Simulation summary

r2SCAN meta-GGA predicts that tetragonal Ag2CdGeS4(001) surface [I-42m] (terminated by half a layer of Ag over 2 S, from the bulk band edges) has an electron affinity χ of 4.35 eV.

r2SCAN meta-GGA predicts that orthorhombic BaSrTa2O7(100) surface [Immm] (terminated by BaSrTa2O7 over BaSrTa2O7, from the bulk band edges) has an electron affinity χ of 2.76 eV.

r2SCAN meta-GGA gives alpha-Sr2Cu(BO3)2(21-1) surface (terminated by O (out of BO2) over O (out of BO), B (out of BO), BO (out of BO2) and Sr2O2, from the bulk band edges) an electron affinity χ of 3.04 eV.

r2SCAN meta-GGA gives monoclinic CuMg5O6(10-1) surface [C2/m] (terminated by O over CuMg5O4, from the bulk band edges) an electron affinity χ of 3.39 eV.

r2SCAN meta-GGA predicts that monoclinic Ba7Ir6O19(201) surface [C2/m] (terminated by BaO over Ir, from the bulk band edges) has an electron affinity χ of 3.45 eV.

HSE06 hybrid DFT gives rhombohedral Mg3ZnO4(01-18) surface [R-3m] (terminated by Mg3ZnO4 over Mg3ZnO4, from the bulk band edges) an electron affinity χ of 0.81 eV.

HSE06 hybrid DFT predicts that the (0001) surface of Bi2(SO4)3 [R-3] (ending in BiO3 over S3O3, from the bulk band edges) has an electron affinity χ of 2.54 eV.

r2SCAN meta-GGA gives the (2-1-14) surface of SrIr2O6 [P-31m] (ending in SrO (out of SrIr2O2) over 2 O, Ir2O (out of SrIr2O2) and 2 O, from the bulk band edges) an electron affinity χ of 4.51 eV.

HSE06 hybrid DFT predicts that B1 NaBr(100) surface (terminated by NaBr over NaBr, from the bulk band edges) has an electron affinity χ of 1.54 eV. When NaBr (Fm-3m) is measured, the electron affinity is 0.4 eV (experimental parameter quoted from the review by Poole et al.).

r2SCAN meta-GGA gives monoclinic CsLaP4O12(100) surface [P21] (terminated by O over half a layer of O and PO, from the bulk band edges) an electron affinity χ of 2.34 eV.

r2SCAN meta-GGA predicts that monoclinic RuSbS(100) surface [P21/c] (terminated by Sb over Ru, from the bulk band edges) has an electron affinity χ of 3.90 eV.

HSE06 hybrid DFT predicts that monoclinic CdZn2S3(101) surface [Cc] (terminated by S over CdZn2S, from the bulk band edges) has an electron affinity χ of 3.83 eV.

HSE06 hybrid DFT gives the (10-11) surface of Cs3(B12H12)Cl [R-3m] (ending in half a plane of Cs2Cl over H, from the bulk band edges) an electron affinity χ of -0.11 eV.

r2SCAN meta-GGA predicts that tetragonal CuMg2InS4(101) surface [I-42m] (terminated by half a layer of Cu over S, from the bulk band edges) has an electron affinity χ of 4.02 eV.

HSE06 hybrid DFT predicts that monoclinic Ta2MoO6(100) surface [C2/m] (terminated by Mo over O, from the bulk band edges) has an electron affinity χ of 3.49 eV.

HSE06 hybrid DFT predicts that orthorhombic CaNb2O4(110) surface [Pbcm] (terminated by 2 Nb over 4 O and Ca, from the bulk band edges) has an electron affinity χ of 1.84 eV.

r2SCAN meta-GGA predicts that the (10-10) surface of Ge3N4 [P31c] (ending in Ge over Ge and 2 N, from the bulk band edges) has an electron affinity χ of 3.33 eV.

r2SCAN meta-GGA predicts that rhombohedral YIn(BO3)2(0001) surface [R-3] (terminated by half a layer of In over BO3, from the bulk band edges) has an electron affinity χ of 1.88 eV.

r2SCAN meta-GGA gives LN-type ZnSnO3(0001) surface (terminated by half a layer of Sn over 3 O, from the bulk band edges) an electron affinity χ of 5.77 eV.

HSE06 hybrid DFT predicts that the (010) surface of Pb3ZrTi2O9 [Pmm2] (ending in ZrO2 over PbO, from the bulk band edges) has an electron affinity χ of 2.20 eV.

r2SCAN meta-GGA predicts that triclinic Ho2Zn(SO4)2(TeO3)2(001) surface [P-1] (terminated by half a layer of Zn over O, from the bulk band edges) (remark: 4f levels left out) has an electron affinity χ of 1.93 eV.

HSE06 hybrid DFT predicts that tetragonal LiBeAs(100) surface [P4/nmm] (terminated by half a layer of LiBeAs over LiBeAs, from the bulk band edges) has an electron affinity χ of 2.99 eV.

HSE06 hybrid DFT gives monoclinic Cd2Sn2As3P(001) surface [C2] (terminated by half a layer of As over Cd, from the bulk band edges) an electron affinity χ of 4.36 eV.

HSE06 hybrid DFT predicts that monoclinic Ba2Sc2O5(110) surface [C2/c] (terminated by half a layer of O over O and Ba, from the bulk band edges) has an electron affinity χ of 0.91 eV.

HSE06 hybrid DFT predicts that tetragonal InAlP2(101) surface [I-42d] (terminated by half a layer of P over In, from the bulk band edges) has an electron affinity χ of 3.20 eV.

HSE06 hybrid DFT gives monoclinic LaGeS3(010) surface [P21/c] (terminated by half a layer of S over half a layer of S, La, Ge, S, S, Ge, La and 2 S, from the bulk band edges) an electron affinity χ of 3.63 eV.

r2SCAN meta-GGA gives tetragonal AgZn2AlS4(001) surface [I-42m] (terminated by half a layer of Zn over 2 S, from the bulk band edges) an electron affinity χ of 3.49 eV.

r2SCAN meta-GGA predicts that rhombohedral Ca2Hf7O16(0001) surface [R-3] (terminated by 3 O over 3 Hf, from the bulk band edges) has an electron affinity χ of 1.73 eV.

r2SCAN meta-GGA predicts that the (301) surface of BiRuO4 [C2/c] (ending in BiRuO4 over BiRuO4, from the bulk band edges) has an electron affinity χ of 5.73 eV.

HSE06 hybrid DFT gives chalcopyrite ZnGeP2(110) surface [I-42d] (terminated by ZnGeP2 over ZnGeP2, from the bulk band edges) an electron affinity χ of 3.79 eV. In experiments on ZnGeP2 (I-42d), the electron affinity is 3.58 eV.

HSE06 hybrid DFT predicts that the (131) surface of BaSr5Te6 [C2/m] (ending in BaSr5Te6 over BaSr5Te6, from the bulk band edges) has an electron affinity χ of 2.44 eV.

HSE06 hybrid DFT predicts that tetragonal Hf2Pd2InBi(001) surface [I-42d] (terminated by Hf2InBi over 2 Pd, from the bulk band edges) has an electron affinity χ of 3.81 eV.